Computed values

We ran PBE0 on Gd5 Si3 (P6_3/mcm) and found that its mean atomic volume is 25.6 Å³ per atom. Measurements on it find a volume of 25.19 Å³/atom (diffraction).
When rock-salt rubidium hydride (Fm-3m) is calculated with r²SCAN, the unit-cell edge length a is 6.022 Å. Experimentally, it has a = 6.04 Å (NaCl type (B1)).
When otavite (cadmium carbonate) is calculated with LAK, the mean atomic volume is 11.8 Å³ per atom. As measured, it has a volume of 11.39 Å³/atom (diffraction).
When hP12-tungsten diboride is calculated with LAK, the isotropic modulus of rigidity is 231 GPa, the tensile modulus (isotropic) is 561 GPa, the Poisson's ratio (polycrystalline average) is 0.215, the elastic modulus C11 is 617 GPa, the elastic modulus C12 is 141 GPa and the elastic modulus C13 is 191 GPa.